Computed values

At the DFT (r2SCAN) level, MnP-type ZrTe in Pnma shows a lattice constant a of 7.436 Å, a lattice constant b of 3.811 Å, a lattice constant c of 6.995 Å, a density of 7.333 g/cm³, a mean distance to the nearest neighbour of 2.884 Å and a shortest distance between two atoms of 2.884 Å. As measured, it has a = 7.391, b = 3.772, c = 6.943 Å (293 K, diffraction, on the paper's own axes).

At the DFT (r2SCAN) level, a Cr dopant on a Ti site (site 2 of 2) in HfTi2RuO8 in Pmmm, no. 47 (1/6 substitution) (remark: not the ground state) shows a lattice constant a of 3.049 Å, a lattice constant b of 6.585 Å, a lattice constant c of 6.609 Å, a mean distance from the doped site to its 6 nearest neighbours of 2.014 Å and a change in volume per atom of -0.028 %.

According to DFT (r2SCAN), Be3ZnSe4 in P-43m has a lattice constant a of 5.293 Å.

At the hybrid DFT (HSE06) level, a Sb dopant on a Te site (4-fold site) in BaMgTe2O7 in Ama2, no. 40 (1/12 substitution) shows a lattice constant a of 5.571 Å, a lattice constant b of 15.43 Å, a lattice constant c of 7.299 Å, a mean distance from the doped site to its 4 nearest neighbours of 1.983 Å and a change in volume per atom of 0.299 %.

According to DFT (r2SCAN), a Sn dopant on a Mn site in B2 NiMn in Pm-3m, no. 221 (1/16 substitution) has a lattice constant a of 2.934 Å, a mean distance from the doped site to its 8 nearest neighbours of 2.597 Å and a change in volume per atom of 1.569 %.

At the DFT (r2SCAN) level, LaYCu2O2Te2 in P4mm, no. 99 shows a lattice constant a of 4.079 Å and a lattice constant c of 9.399 Å.

According to r2SCAN+D3(BJ), ScSbSe3 in Cm has a lattice constant a of 6.807 Å, a lattice constant b of 3.930 Å, a lattice constant c of 9.747 Å, a density of 5.286 g/cm³, a mean distance to the nearest neighbour of 2.713 Å and a mean distance from Sb to its 6 nearest neighbours of 2.893 Å.

At the DFT (PBEsol) level, a Mn dopant on a Ti site (12-fold site) in Ti5Te4 in I4/m, no. 87 (6.67% Mn substitution) shows a lattice constant a of 10.02 Å, a lattice constant c of 3.679 Å, a mean distance from the doped site to its 12 nearest neighbours of 2.868 Å and a change in volume per atom of -0.610 %.

According to DFT (r2SCAN), Si4C in C2 has a lattice constant a of 11.00 Å, a lattice constant b of 5.002 Å and a lattice constant c of 7.832 Å.

At the DFT (r2SCAN) level, Sc2HfN3 in P-3m1, no. 164 shows a lattice constant a of 3.186 Å and a lattice constant c of 7.806 Å.

According to DFT (r2SCAN), a F dopant on an O site (site 1 of 3) in Ruddlesden–Popper K2SrTa2O7 (1/14 substitution) has a lattice constant a of 3.979 Å, a lattice constant c of 21.93 Å, a mean distance from the doped site to its 2 nearest neighbours of 2.261 Å and a change in volume per atom of 0.316 %.

According to DFT (r2SCAN), a Pb dopant on a S site (site 1 of 3) in Cu2C3S3 in P-1, no. 2 (1/12 substitution) has a lattice constant a of 3.888 Å, a lattice constant b of 8.299 Å, a lattice constant c of 8.617 Å, a mean distance from the doped site to its nearest neighbour of 2.273 Å and a change in volume per atom of 2.726 %.

According to DFT (r2SCAN), Nb substituting for La in rhombohedral LaGaO3 in R-3c (1 in 6) has a lattice constant a of 5.474 Å, a lattice constant c of 13.40 Å, a mean distance from the doped site to its 3 nearest neighbours of 2.186 Å and a change in volume per atom of -1.400 %.

At the DFT (r2SCAN) level, an Al dopant on a Tl site in Sr2TlSbO6 in R-3, no. 148 (1/4 substitution) shows a lattice constant a of 5.765 Å, a lattice constant c of 13.99 Å, a mean distance from the doped site to its 6 nearest neighbours of 1.998 Å and a change in volume per atom of -4.404 %.

At the DFT (r2SCAN) level, KCrSeTe in R3m, no. 160 shows a lattice constant a of 3.989 Å and a lattice constant c of 23.08 Å.

According to DFT (r2SCAN), Ca5As4P4 in C2/m, no. 12 has a lattice constant a of 7.039 Å, a lattice constant b of 12.19 Å and a lattice constant c of 7.624 Å.

At the DFT (r2SCAN) level, an As dopant on a Ge site (site 1 of 3) in La2Ni3AlGe4 in C222, no. 21 (1/12 substitution) shows a lattice constant a of 5.909 Å, a lattice constant b of 5.910 Å, a lattice constant c of 10.14 Å, a mean distance from the doped site to its 4 nearest neighbours of 2.386 Å and a change in volume per atom of 0.131 %.

At the DFT (r2SCAN) level, a Mn dopant on a Zr site (next to 4 Mo and 9 Zr) in Zr5Mo in P4/mmm, no. 123 (1/20 substitution) shows a lattice constant a of 3.364 Å, a lattice constant c of 11.36 Å, a mean distance from the doped site to its 13 nearest neighbours of 3.057 Å and a change in volume per atom of -1.796 %.

According to DFT (r2SCAN), Ni substituting for Cu in La4CuZn in P4/mmm (1 in 4) has a lattice constant a of 3.758 Å, a lattice constant c of 12.78 Å, a mean distance from the doped site to its 8 nearest neighbours of 3.064 Å and a change in volume per atom of 0.147 %.

At the DFT (r2SCAN) level, Ge3Si5 in I-42m shows a lattice constant a of 5.519 Å and a lattice constant c of 11.04 Å.

At the DFT (PBEsol) level, Mn substituting for Rh in Ca2RhPdSn4 in Amm2 (1 in 4) shows a lattice constant a of 7.458 Å, a lattice constant b of 4.352 Å, a lattice constant c of 10.96 Å, a mean distance from the doped site to its 9 nearest neighbours of 2.908 Å and a change in volume per atom of 0.315 %.

At the DFT (r2SCAN) level, a Sn dopant on a C site (site 3 of 3) in Ge3SiC4 in Cm, no. 8 (1/16 substitution) shows a lattice constant a of 6.628 Å, a lattice constant b of 6.612 Å, a lattice constant c of 5.660 Å, a mean distance from the doped site to its nearest neighbour of 2.132 Å and a change in volume per atom of 6.429 %.

At the DFT (r2SCAN) level, Au5Cu7 in C2/m, no. 12 shows a lattice constant a of 11.55 Å, a lattice constant b of 3.775 Å and a lattice constant c of 8.639 Å.

At the DFT (r2SCAN) level, an Al dopant on a Sn site in ScAgSnS4 in Imma, no. 74 (1/4 substitution) shows a lattice constant a of 7.543 Å, a lattice constant b of 7.503 Å, a lattice constant c of 10.77 Å, a mean distance from the doped site to its 6 nearest neighbours of 2.457 Å and a change in volume per atom of -2.256 %.

According to DFT (r2SCAN), Re substituting for In in thortveitite-type In2Ge2O7 in C2/m (1 in 6) has a lattice constant a of 6.841 Å, a lattice constant b of 8.723 Å, a lattice constant c of 4.922 Å, a mean distance from the doped site to its 6 nearest neighbours of 2.017 Å and a change in volume per atom of 0.108 %.

According to hybrid DFT (HSE06), wurtsalt ZnZrN2 has a lattice constant a of 3.271 Å, a lattice constant c of 5.285 Å, a density of 6.259 g/cm³, a mean distance to the nearest neighbour of 2.040 Å and a shortest distance between two atoms of 1.944 Å.

According to DFT (r2SCAN), ScZrRuGa in P4mm, no. 99 has a lattice constant a of 3.274 Å and a lattice constant c of 6.630 Å.

According to DFT (r2SCAN), a Cl dopant on a Se site (next to 1 Ag and 3 Pt) in Pt2AgSe4 in P2/m, no. 10 (1/16 substitution) has a lattice constant a of 6.566 Å, a lattice constant b of 7.501 Å, a lattice constant c of 7.161 Å, a mean distance from the doped site to its 4 nearest neighbours of 2.610 Å and a change in volume per atom of 0.191 %.

According to DFT (r2SCAN), a Bi dopant on a S site (next to 1 Co and 3 Cr) in Cr4CoGaS8 in F-43m, no. 216 (1/32 substitution) has a lattice constant a of 10.01 Å, a mean distance from the doped site to its 4 nearest neighbours of 2.646 Å and a change in volume per atom of 2.265 %.

According to DFT (PBEsol), an Au dopant on a Cd site in NiCd3 in Pm-3m, no. 221 (16.7% Au substitution) has a lattice constant a of 4.063 Å and a mean distance from the doped site to its 12 nearest neighbours of 2.873 Å.

At the DFT (r2SCAN) level, Y5Ir3 in Cc shows a lattice constant a of 12.67 Å, a lattice constant b of 11.02 Å and a lattice constant c of 6.265 Å.

At the DFT (r2SCAN) level, a K dopant on a Sr site in cubic perovskite SrSiO3 (1/8 substitution) shows a lattice constant a of 3.656 Å, a mean distance from the doped site to its 12 nearest neighbours of 2.611 Å and a change in volume per atom of -0.139 %.